Simulation summary

| Crystal | Space group | System | Method | Volume per atom [A^3/atom] | measured |
|---|---|---|---|---|---|
| rhombohedral Sc5Al2N7 | R-3m, rhombohedral | - | WC | 10 | - |
| AlAg | R-3m | - | AM05 | 16 | - |
| monoclinic ScLuAl2O6 | P21/c, monoclinic | at 12 GPa | r2SCAN meta-GGA | 10 | - |
| orthorhombic NbTi2Si6 | C222, orthorhombic | +0.75% uniaxial strain along [010] | PET-OMAD-S (machine-learned potential) | 14 | - |
| GeSiO4 | P63 | at 12 GPa | WC | 14 | - |
| tetragonal ordered Hf0.5Zr0.5O2 | P-4m2, tetragonal | -1.6% biaxial strain in the (001) plane | r2SCAN meta-GGA | 11 | - |
| Hf3Zr2S5Te5 | P3m1 | +0.5% biaxial strain in the (0001) plane | PBE+D3(BJ) | 25 | - |
| monoclinic cadmium metastannate | C2/m, monoclinic | -1.6% biaxial strain in the (100) plane | MACE-MPA-0 (machine-learned potential) | 14 | - |
| La5Sb3 | P63/mcm | - | PBE+D3(BJ) | 32 | - |
| hexagonal ScB2N3 | P63/mcm, hexagonal | - | rev-vdW-DF2 | 13 | - |
| wurtzite GaP | P63mc | -0.75% biaxial strain in the (0001) plane | GFN1-xTB (tight binding) | 22 | unstrained GaP (F-43m): volume = 20.24 Å³/atom (diffraction) |
| Pb2SSe | Fd-3m | - | DFT (PBEsol) | 27 | - |